First-principles data

Crystal & Symmetry & System & Functional & Remark & Result & experiment \\
\hline
BaCuBiS$_{3}$ & P2$_{1}$/m & - & N12-SX & - & calculated energy gap 1.89 eV & - \\
Nb$_{3}$In & Pm$\bar{3}$n & (001) plane strained biaxially by -2% & HSE06 & - & mean atomic volume 18.2 Å³ per atom & unstrained Nb3In (Pm-3n): volume 18.64 Å³/atom (diffraction) \\
chalcopyrite copper aluminum disulfide & - & (001) plane strained biaxially by +1% & LC-ωPBE & - & calculated lowest direct bandgap 7.897 eV & unstrained CuAlS2 (chalcopyrite, I-42d): band gap 3.5 eV (298 K) \\
Cs2PdTe2 & Immm & - & r2SCAN & - & mean atomic volume 39.1 Å³ per atom & - \\
TaTiMn$_{4}$B$_{2}$ & Amm2 & uniaxial [100] strain of +2.4%, laterally clamped & SOGGA & - & net magnetic moment μ 0.16 μB/atom & - \\
Cd$_{5}$Mg$_{2}$STe$_{6}$ & Cm & - & PBEsol & - & calculated energy gap 0.93 eV & - \\
CrCoPt$_{2}$ & P4/mmm & (001) plane strained biaxially by +4.5% & HSE06 & doubtful: the cells may be in different spin or electronic states, so their differences needn't come from the stated change & electronic density of states near the Fermi level (within about 0.2 eV) 0.639 states/eV per atom; spin polarization near the Fermi level 10.66 %; highest spin magnetic moment among all atomic sites 3.578 Bohr magnetons; strain energy per atom 92.15 meV per atom; average in-plane stress (σ$_{xx}$ + σ$_{yy}$)/2 (tensile > 0) 5.953 GPa & - \\
Sr$_{4}$Li$_{4}$AsPBi$_{2}$ & P$\bar{6}$m2 & - & PET-MAD-S 1.6 (machine-learned potential) & - & mean atomic volume 26.2 Å³ per atom & - \\
post-perovskite manganese(III) oxide & - & - & LDA & - & net magnetic moment μ 1.52 μB/atom & - \\
hexachlorobenzene (C$_{6}$Cl$_{6}$) & - & (100) plane strained biaxially by +1% & LDA & - & calculated lowest direct bandgap 3.583 eV & - \\
Mg$_{4}$La$_{4}$CdAg$_{3}$In$_{4}$ & P$\bar{4}$3m & - & PBEsol & - & bulk modulus B 58 GPa & - \\
Sn3Sb2Se3Te3 & C2/m & - & PBEsol & - & electronic density of states near the Fermi level (within about 0.4 eV) 0.343 states/eV per atom & - \\
FeWO$_{4}$Cl & Pmmn & up-down-up-down spin configuration & r²SCAN+rVV10 & - & highest spin magnetic moment among all atomic sites 4.069 Bohr magnetons; energy referenced to the calculation started from parallel spins -9.546 meV per Fe atom & - \\
gallium dibromide & P$\bar{3}$m1 & - & vdW-DF-cx & - & calculated energy gap 0.00 eV & - \\
Ca$_{2}$Pd$_{6}$Ga & C2/m & +1% uniaxial deformation along [100] & r2SCAN & - & unit-cell parameter a 9.805 angstrom; lattice constant b 5.652 angstrom; c-axis lattice parameter 6.084 angstrom; D$_{calc}$ 8.036 g/cm3; average nearest-neighbor distance 2.586 angstrom; shortest center-to-vertex distance in the Pd coordination polyhedron 2.460 angstrom & - \\
NbCoNiCu & Pmmm & - & HSEsol & - & calculated energy gap 0.00 eV & - \\